Computed values

Formula, Symmetry, measured, Method, Result
Rb2PtP2, Cmcm, -, DFT-PBE, density 4.74 g/cm³; energy above competing phases -105 meV/atom; cohesive energy 3.35 eV/atom
CrBO3, R-3c, -, DFT (r2SCAN), energy of formation -2.52 eV/atom
NaCuSe, "P4/nmm, #129", -, DFT-PBE, density 4.74 g/cm³; cohesive energy 3.00 eV/atom; states at Fermi level 0.00 per eV per atom
La2MnO4, "Cmce, #64", -, DFT (r2SCAN), largest atomic moment 3.93 μB; magnetisation 0.00 T; lead of parallel spins over the best other order -91 meV per magnetic atom
SrUAu6Si2, "P4mm, #99", -, DFT-PBE, net moment 0.00 μB/atom
FeO(OH), "Pm, #6", "FeO(OH) (goethite, Pnma): density 4.28 g/cm³ (specific gravity)", r2SCAN+U, density 3.00 g/cm³; energy above competing phases 95 meV/atom
NbMo3Tc3, "P-6m2, #187", -, r2SCAN+rVV10, energy of formation 0.03 eV/atom
K2LiScP2, P-4m2, -, HSEsol, calculated least direct gap 2.76 eV; density 2.22 g/cm³; energy above competing phases -26 meV/atom
BiCuP2Se6, "P-31c, #163", "band gap 1.2 eV (powder, 295 K, diffuse reflectance)", hybrid DFT (HSE06), calculated least direct gap 1.75 eV
ScHfIr6B2, "P4/mmm, #123", -, DFT (r2SCAN), volume 14.1 Å³/atom
NiCoO(CN2), "Pmn2_1, #31", -, DFT (r2SCAN), net moment 0.00 μB/atom
Mn2O(SO4), I41/amd, -, "harmonic phonons (r2SCAN+U, with PBEsol+U's Born charges)", "lowest optical phonon at Γ (negative if imaginary) by r2SCAN+U 68 cm⁻¹; highest phonon at Γ without the LO shift by r2SCAN+U 1120 cm⁻¹; lowest phonon among the waves that double the cell (negative if imaginary) by r2SCAN+U 54 cm⁻¹; most imaginary phonon (negative, or 0 if there is none) by r2SCAN+U 0 cm⁻¹; top of the phonon spectrum by r2SCAN+U 1200 cm⁻¹; mean phonon frequency by r2SCAN+U 424 cm⁻¹"